{"formula": "VCoSi", "sg": "#216", "case": "+1.6% biaxial strain in the (001) plane", "xc": "r2SCAN", "volume [Å³/atom]": 13, "lab value": "unstrained VCoSi (Pnma): volume 12.23 Å³/atom (293 K, diffraction)"}
{"formula": "K2RbPS4", "sg": "I-42m", "xc": "PBEsol", "calculated smallest direct gap [eV]": 2.557}
{"formula": "HgPb3Se3Te", "sg": "R3m", "case": "at 2 GPa", "xc": "PBEsol", "volume [Å³/atom]": 26}
{"formula": "TaNiGe", "sg": "#186", "xc": "PET-OMat-S (machine-learned potential)", "bulk modulus [GPa]": 177}
{"formula": "PNO", "sg": "#9", "xc": "r2SCAN", "calculated band gap [eV]": 5.8}
{"formula": "CsGaSe2", "sg": "#15", "xc": "r2SCAN", "mean electronic relative permittivity": 3.987, "long-wavelength refractive index (mean over directions)": 1.997}
{"formula": "MoNbV4", "sg": "#216", "xc": "r2SCAN", "remark": "doubtful: the average over energy may be far from the value at the Fermi level itself, and can even change the other way", "density of states within about 0.2 eV of the Fermi level [states/eV per atom]": 0.495}
{"formula": "zirconium monogermanide", "sg": "#63", "xc": "PBEsol", "density of states within about 0.2 eV of the Fermi level [states/eV per atom]": 0.325, "mean Fermi velocity [10⁵ m/s]": 4.366}
{"formula": "Cs2NaInH6", "sg": "Fm-3m", "case": "at 1.5 GPa", "xc": "TPSSh", "calculated smallest direct gap [eV]": 2.844}
{"formula": "CaB2SiS6", "sg": "#1", "xc": "GW (G₀W₀@HSE06)", "calculated smallest direct gap [eV]": 4.533}
{"formula": "BiSO", "sg": "#139", "xc": "HSE06", "volume [Å³/atom]": 19}
{"formula": "B4As3P", "sg": "Cm", "xc": "HSE06", "calculated band gap [eV]": 1.7}
{"formula": "Ge5SSeTe3", "sg": "#8", "case": "-1% biaxial strain in the (001) plane", "xc": "HSE06", "calculated smallest direct gap [eV]": 0.976, "energy relative to the unstrained cell [meV/atom]": 0.971, "mean in-plane stress, positive in tension [GPa]": -0.618}
{"formula": "Sr2ThCu2S5", "sg": "C2/m", "xc": "HSE06", "calculated smallest direct gap [eV]": 2.035}
{"formula": "Ti2MoPd", "sg": "#123", "xc": "PET-MAD-S 1.6 (machine-learned potential)", "lowest optical phonon at the zone centre (negative if imaginary) [cm⁻¹]": 132.4}
{"formula": "BaLaAgS3", "sg": "#63", "xc": "MACE-MPA-0 (machine-learned potential)", "formation energy [eV/atom]": -1.7}